Simulation summary

With r2SCAN+rVV10, we obtain for the InAl4Bi2Sb3 (11-20) surface [R3m] an ionisation energy of 4.8 eV.
Calculations on Al2GeS [I-42d] with HSE yield a formation energy per atom of -0.5 eV/atom.
With r²SCAN, we obtain for Ca2Pd3Zn [R-3m] a magnetization M of 0.0 μB/atom.
Calculations on La3PrSn4O14 [R-3m] with r²SCAN yield a K0 of 174 GPa.
In the lab, SnSe2 (P-3m1) shows a formation enthalpy of -120 kJ/mol, or -0.43 eV/atom (298 K, thermochemical tables). With r2SCANh, we obtain for SnSe2 [I-42d] a formation energy per atom of -0.4 eV/atom.
Calculations on the AgMgBeAlTe4 (102) surface [I-4] with r²SCAN yield a surface energy of 0.4 J m⁻².
With optB86b-vdW, we obtain for Ba4ZnGaN4 [C2/m] a formation energy per atom of -0.6 eV/atom.
With r²SCAN, we obtain for the YDS (102) surface [P4_12_12] a surface energy of 1.4 J m⁻².
With GGA-PBEsol, we obtain for Fe4RuSi5 [Pmma] a formation energy per atom of -0.6 eV/atom.
With GGA-PBEsol, we obtain for Zr3O2 [Amm2] a magnetization M of 0.0 μB/atom.
Calculations on Ti3Pt2CuO [Fd-3m] with r²SCAN yield a theoretical density of 10.84 g/cc, a cohesive energy of 5.94 eV/atom and a Fermi-level density of states of 0.46 per eV per atom.
Calculations on ScTi4N5 [Immm] with linear response in r2SCAN yield an electron-phonon coupling constant of 0.68.